Simulation summary

* trigonal P1 Ti2 (P31m, #157), Sb-on-P substitution (site 2 of 2), 1 out of 9: PET-MAD-S 1.6 (machine-learned potential) substitution energy 2.02 eV
* tetragonal Ag1 Co1 Ge2 La1 (I-4m2, #119), (100) surface, d_slab = 6.3 Å: MACE-MPA-0 (machine-learned potential) surface energy 1.05 J/m²
* BiInO3 (R32), neutral In vacancy, 30-atom cell, from the pure elements: PBEsol (remark: doubtful) formation energy 4.79 eV
* monoclinic Rh3 Te4 (C2/m, #12), (001) surface, d_slab = 11.8 Å: PW91 density of states within about 0.2 eV of the Fermi level 0.742 states/eV per atom
* tetradymite-type Bi2Se2Te, ultrathin sheet, layer count 2: PBE+D3(BJ) electron affinity 4.79 eV
* hexagonal Mo1 S2 Se2 V1 (P-6m2, #187), neutral Mo vacancy, 24-atom cell, chemical potentials of the pure elements: optB88-vdW (remark: doubtful: it includes the strain energy of another functional's geometry) formation energy 6.37 eV
* monoclinic Hf1 Se4 Ti1 (Pc, #7), (010) surface, d_slab = 6.5 Å: WC (remark: doubtful: it includes the strain energy of another functional's geometry) surface energy 0.41 J/m²
* orthorhombic Hf3 Se8 W1 (Pmm2, #25), Bi-on-Se substitution (site 4 of 4), 1 out of 16: r²SCAN+rVV10 density of states within about 0.4 eV of the Fermi level 0.451 states/eV per atom
* trigonal tin dioxide (P3_221, #154): HSEsol calculated band gap 3.33 eV [measured: SnO2 (P42/mnm): band gap = 3.6 eV (n-type)]
* Sn2SSe3 (P21/m), sheet, 1 layer: PBEsol+D3(BJ) hole mass (harmonic mean over directions) 0.382 m_e
* cubic dititanium carbide (Fd-3m, #227): PBEsol density of states within about 0.4 eV of the Fermi level 0.520 states/eV per atom
* fcc gold: PBE density of states within about 0.4 eV of the Fermi level 0.312 states/eV per atom, shear modulus (Hill average) 18.61 GPa, Young's modulus (Hill average) 53.46 GPa, elastic constant C11 155.1 GPa, elastic constant C12 133.1 GPa, elastic constant C44 26.45 GPa [measured: shear modulus = 27.6 GPa, Young's modulus = 78 GPa (isotropic), C11 = 186 GPa (single crystal, 298 K, adiabatic), C12 = 163 GPa (single crystal, 300 K), C44 = 42 GPa (cubic, single crystal, 296.5 K)]